Simulation summary

## BaPtTeS6 (P-31m, no. 162)
MS0 results
atomic volume: 27 Å3/atom

## Sc6Sb4SeS (C2)
PET-MAD-S 1.6 (machine-learned potential) results
atomic volume: 23 Å3/atom

## Pt3Cu5 (I-4m2, no. 119)
EAM (force field) results
atomic volume: 12 Å3/atom

## Sr4Ga6O12S (I-43m, no. 217), under biaxial strain of +0.75% in the (001) plane
GGA-PBEsol results
atomic volume: 19 Å3/atom

## Cu3Al2InSe6 (C2, no. 5)
rVV10 results
atomic volume: 23 Å3/atom

## 1T-MoS2
r²SCAN+D3(BJ) results
atomic volume: 18 Å3/atom
measured: MoS2 (R3m): volume 17.68 Å³/atom (diffraction)

## Pb3Ge7 (I-4m2, no. 119)
GGA-PBEsol results
atomic volume: 28 Å3/atom

## PtCuAl6 (P4/mmm, no. 123)
PET-OMat-S (machine-learned potential) results
atomic volume: 15 Å3/atom

## PdPtB (P2/m, no. 10)
r²SCAN results
atomic volume: 13 Å3/atom

## MoCr2C (Cmcm, no. 63), -1.5% [100] uniaxial strain
r²SCAN results
atomic volume: 10 Å3/atom

## PbLaAgS2Se (Cmcm, no. 63)
r²SCAN results
atomic volume: 26 Å3/atom

## HfNbCGe (P-3m1, no. 164), under biaxial strain of +2.4% in the (11-20) plane
PET-OMat-S (machine-learned potential) results
atomic volume: 16 Å3/atom

## C20H20S2 (P-1, no. 2), under 2 GPa
PET-MAD-S 1.6+D3(BJ) (machine-learned potential) results
atomic volume: 8 Å3/atom
measured: C20H20S2 (P-1) at ambient pressure: volume 10.03 Å³/atom (300 K, diffraction)

## Cu2ZnGeSe4 (C2)
r²SCAN results
atomic volume: 22 Å3/atom
measured: Cu2ZnGeSe4 (I-42m): volume 21.73 Å³/atom (diffraction)

## KLiTlP (R3m, no. 160)
PBEsol+D3(BJ) results
atomic volume: 25 Å3/atom

## LiBa2RuO6 (Fm-3m, no. 225)
GGA-PBEsol results
atomic volume: 13 Å3/atom

## SrGeS3 (Pm-3m, no. 221)
r²SCAN results
atomic volume: 22 Å3/atom

## CaPd5AlGa (I4mm, no. 107)
MS0 results
atomic volume: 16 Å3/atom

## Zn3BeN2O (P4/mmm, no. 123)
r²SCAN results
atomic volume: 10 Å3/atom

## Hf2VSe4Te2 (C2/m), at 1.5 GPa
r²SCAN+D3(BJ) results
atomic volume: 24 Å3/atom

## Ca3MgZn3 (Imm2)
HISS results
atomic volume: 27 Å3/atom

## LaBiH2I4 (C2/m, no. 12)
rVV10 results
atomic volume: 30 Å3/atom

## Mn6Te5S (R3)
HSE06 results
atomic volume: 24 Å3/atom

## C6H6ClNO (P21)
HSE06+D3(BJ) results
atomic volume: 10 Å3/atom